Task: estimate the GGA-PBEsol result for ScInN2 in P3m1.
Answer: hole mass (harmonic mean over directions) 0.529 m_e, shear modulus (Hill average) 41.36 GPa, Young's modulus (Hill average) 111.9 GPa, elastic constant C11 224.5 GPa and elastic constant C12 129.5 GPa

Task: estimate the GGA-PBEsol result for rock-salt AgCl in Fm3̄m.
Answer: hole mass (harmonic mean over directions) 0.633 m_e, shear modulus (Hill average) 7.82 GPa, Young's modulus (Hill average) 22.42 GPa, elastic constant C11 78.08 GPa and elastic constant C12 46.24 GPa
Experiment gives it a shear modulus of 7.099 GPa (face centered cubic), a Young's modulus of 20 GPa, a C11 of 59.85 GPa (NaCl type, single crystal, 300 K, adiabatic) and a C12 of 36 GPa (single crystal, 298 K).

Q: What does GGA-PBEsol give for zinc-blende ZnSe in F4̄3m?
A: The hole mass (harmonic mean over directions) is 0.217 m_e, the shear modulus (Hill average) is 28.72 GPa, the Young's modulus (Hill average) is 75.18 GPa, the elastic constant C11 is 89.24 GPa and the elastic constant C12 is 53.68 GPa.
Experimentally, it has a hole mass of 0.6 m_e (zincblende), a shear modulus of 29.1 GPa, a Young's modulus of 69 GPa, a C11 of 81 GPa (cubic, 293 K) and a C12 of 48.8 GPa (cubic ZnS structure).

Task: estimate the SCAN result for the rubidium sodium rhodium fluoride Rb₂NaRhF₆ in Fm3̄m (remark: doubtful).
Answer: hole mass (harmonic mean over directions) 7.102 m_e